Calculated properties

According to PBE, NbTi2HfN4 in P2/m has a lattice constant a of 5.352 Å, a lattice constant b of 3.088 Å, a lattice constant c of 5.365 Å, a density of 8.400 g/cm³, a mean distance to the nearest neighbour of 2.168 Å and a β of the conventional cell of 109.4 °.
According to HSEsol, La2S2Te in P-3m1 has a computed smallest direct gap of 3.002 eV.
According to PET-OMat-S (machine-learned potential), B2 RuV has a formation energy of -0.22 eV per atom.
At the PBE level, a sheet of RuCrCl6 shows a largest spin moment on one atom of 2.777 μB.
According to PET-MAD-S 1.6 (machine-learned potential), Sc3In2AlN6 in P3m1 has an elastic constant C44 of 57.31 GPa, a Poisson's ratio (Hill average) of 0.338, a longitudinal speed of sound in a polycrystal of 6.799 km/s, a transverse speed of sound in a polycrystal of 3.366 km/s and an elastic Debye temperature of 465.6 K.
At the HSE06@PBE level, NbTaO5 in Pmm2 (under +1.12% shear between [100] and [001]) shows a computed band gap of 3.94 eV.
According to PBEsol, Ga8As7P in P3m1 (-2.4% (0001) biaxial strain) has a strain normal to the (0001) plane of 0.970 %.
According to PBE+D3(BJ), HfCaO2I2 in P4mm (pressurized to 2 GPa) has a lattice constant a of 3.758 Å, a lattice constant c of 8.800 Å, a density of 6.740 g/cm³, a mean distance to the nearest neighbour of 2.493 Å and a mean distance from the Hf site to its 4 nearest neighbours of 2.050 Å.
According to PBE+D3(BJ), CuSe (copper monoselenide) in P4/nmm (uniaxial [110] strain of -0.8%) has a density of states within about 0.2 eV of the Fermi level of 0.676 states/eV per atom, a mean Fermi velocity of 4.731 10⁵ m/s, an energy relative to the unstrained cell of 0.255 meV/atom and a uniaxial stress, positive in tension of -0.498 GPa.
At the PBEsol level, GeSiO4 in Cmmm shows a static dielectric constant of 12.2.
According to PBE, alpha-quartz silicon dioxide (-1.2% (0001) biaxial strain) (remark: without LO-TO splitting) has a highest zone-center phonon frequency of 1134 cm⁻¹. Experimentally, unstrained SiO2 (P3221) has a highest zone-centre phonon of 1157 cm⁻¹ (1.5 K, infrared reflectivity fit).
At the r2SCAN level, Co3TaAl2 in Cm shows a density of states within about 0.4 eV of the Fermi level of 0.774 states/eV per atom, a spin polarisation near the Fermi level of -32.65 % and a largest spin moment on one atom of 1.490 μB.
According to r2SCAN, ZrAl2O5 in Cmcm (under +3.38% shear between [100] and [001]) has a mean electron effective mass of 1.54 electron masses.
According to PBEsol, ZrHgCO in P3m1 has a lattice constant a of 3.634 Å, a lattice constant c of 5.960 Å, a density of 7.792 g/cm³ and a mean distance to the nearest neighbour of 2.036 Å.
At the PBEsol level, Ag2CrTi2 in I4/mmm (pressurized to 7.5 GPa) shows a density of states within about 0.2 eV of the Fermi level of 0.777 states/eV per atom, a spin polarisation near the Fermi level of 16.79 % and a largest spin moment on one atom of 3.280 μB.
According to PBEsol, PbBr2 (lead dibromide) in P42/mnm (-1% (001) biaxial strain) has a strain normal to the (001) plane of 1.321 %.
According to SevenNet-0 (machine-learned potential), PbNa2SiO4 in Pmmm (remark: doubtful: it includes the strain energy of another functional's geometry) has a formation energy of -1.51 eV per atom.
According to PBEsol, Cr3O in P-31c (uniaxial [0001] strain of +2.4%) has a density of states within about 0.4 eV of the Fermi level of 1.150 states/eV per atom and an energy relative to the unstrained cell of 3.158 meV/atom.
According to PBE, PdCo3Fe4 in P4/mmm (constrained to the Fe4Co3Ni lattice) has a mean distance to the nearest neighbour of 2.425 Å and a mean distance from the Pd site to its 8 nearest neighbours of 2.542 Å.
At the LDA level, CSi7 in P3m1 (pressurized to 6 GPa) shows a density of states within about 0.2 eV of the Fermi level of 0.110 states/eV per atom.
At the PBE+D3(BJ) level, Hf4S7Se in P3m1 (remark: without LO-TO splitting) shows a highest zone-center phonon frequency of 328 cm⁻¹.
According to vdW-DF-cx, Si4GeC3 in P-43m (remark: doubtful) has a density of states within about 0.2 eV of the Fermi level of 0.116 states/eV per atom.
At the B3LYP level, Ti2N2O in Cmc21 shows a computed smallest direct gap of 3.575 eV.
According to WC, PbSi9 in I-4 (under +1.8% shear between [110] and [001]) has a hole mass (harmonic mean over directions) of 0.217 m_e.